First-principles data

The (131) facet of Ba6AgS5 (barium silver sulfide) (#12) was studied in r²SCAN+rVV10, where its WF equals 1.9 eV. Within r²SCAN+rVV10, the Ba-Hf-Au-Ga compound BaHfAu2Ga2 (#187) is found to have a net magnetic moment μ of 0.0 μ_B/atom. Sc3ZrN (P63/mmc) was studied in r2SCAN meta-GGA, where its largest site-resolved magnetic moment equals 0.31 μ_B, its saturation magnetization equals 0.00 T, its absolute value of the spin polarization at EF equals 0.00 % and its energy of the lowest non-ferromagnetic order relative to the ferromagnetic state equals -7 meV per magnetic atom. Within r2SCAN meta-GGA, Mg8TiHg7 (P4mm) is found to have a density ρ of 8.35 g/cm³, a formation energy with respect to competing phases of 48 meV/atom, a crystal binding energy relative to isolated atoms of 1.52 eV per atom and a DOS at EF of 0.36 per eV per atom. Within r2SCAN meta-GGA, Zr3V2MnGe3 (zirconium vanadium manganese germanide) (#59) is found to have an enthalpy of formation of -0.7 eV per atom. TlTa7O19 (thallium tantalum oxide) (#188) was studied in r2SCAN meta-GGA, where its enthalpy of formation equals -2.9 eV per atom. Within r2SCAN meta-GGA, the Nb-Re-Ru-Au compound Nb2ReRuAu2 (#99) is found to have an enthalpy of formation of -0.2 eV per atom. Within r²SCAN+rVV10, Cs2AgCl3 (Pnma) is found to have an electron effective mass for density of states calculations of 0.47 m0, a density of states effective mass of holes mdh of 5.97 m0, a minimum interband spacing to the next-higher band over near-edge electron states of 0.50 eV, an electron effective mass in the lightest direction of 0.38 m0, a m*e along the heaviest axis of 0.56 m0 and an absolute CBM offset between spin channels of 0.00 eV. The (113) facet of Fe-Pd compound Fe3Pd8 (#12) was studied in r2SCAN meta-GGA, where its γ_surf equals 1.6 J m⁻². Ba3Zr2S7 (barium zirconium sulfide) (#62) was studied in HSE06 hybrid DFT, where its calculated band-gap energy equals 1.6 eV. In the lab, Ba3Zr2S7 (P42/mnm) shows a band gap of 1.28 eV (single crystal, 295 K, photoluminescence peak). Within r²SCAN+U, Ca3Ti5O12 (calcium titanium oxide) (#167) is found to have an enthalpy of formation of -3.4 eV per atom. double perovskite Ba2MgMoO6 was studied in r2SCAN meta-GGA, where its density ρ equals 6.14 g/cm³, its formation energy with respect to competing phases equals -38 meV/atom and its crystal binding energy relative to isolated atoms equals 5.74 eV per atom. Within r²SCAN+rVV10, the (001) facet of MgAlTe2I (#122) (remark: may be polar) is found to have a γ_surf of 0.9 J m⁻². KCd2AlO4 (potassium cadmium aluminum oxide) (#121) was studied in r2SCAN meta-GGA, where its density ρ equals 5.10 g/cm³, its formation energy with respect to competing phases equals 72 meV/atom and its crystal binding energy relative to isolated atoms equals 4.20 eV per atom. Within r2SCAN meta-GGA, the Mg-Hg-In compound Mg6HgIn (#187) is found to have a density ρ of 4.47 g/cm³, a formation energy with respect to competing phases of 11 meV/atom, a crystal binding energy relative to isolated atoms of 1.77 eV per atom and a DOS at EF of 0.31 per eV per atom. Within r2SCAN meta-GGA, the (100) surface of ZrTiC (F-43m) is found to have a γ_surf of 1.9 J m⁻². Within r²SCAN+rVV10, GeSeS (#24) is found to have a bulk modulus K of 25 GPa. La2Hf3NTe2 (#139) was studied in r2SCAN meta-GGA, where its net magnetic moment μ equals 0.0 μ_B/atom. The (11-24) facet of CaCuSb (calcium copper antimonide) (#194) was studied in r2SCAN meta-GGA, where its γ_surf equals 0.8 J m⁻². CaMoO4 (calcium molybdenum oxide) (#141) was studied in r2SCAN meta-GGA, where its shear elastic modulus equals 29 GPa and its Young's modulus equals 79 GPa. In the lab, CaMoO4 (I41/a) shows a shear modulus of 39.84 GPa (293 K, Hill average from single-crystal elastic constants) and a Young's modulus of 103 GPa. Bi23MoAs8Se24 (#8) was studied in r²SCAN+rVV10 (remark: the magnetic order is undecided), where its largest site-resolved magnetic moment equals 2.07 μ_B, its saturation magnetization equals 0.02 T and its energy of the lowest non-ferromagnetic order relative to the ferromagnetic state equals 0.0 meV per magnetic atom. Hf4Ti3In2PbB6N2 (#156) was studied in r2SCAN meta-GGA, where its mean atomic volume equals 13 Å3/atom. Ca2Gd3Si3O13 (#176) was studied in r2SCAN meta-GGA, where its mean atomic volume equals 13 Å3/atom. the Zr-Ni-Ga compound Zr2Ni3Ga (#194) was studied in DFT (PBEsol), where its bulk modulus K equals 168 GPa.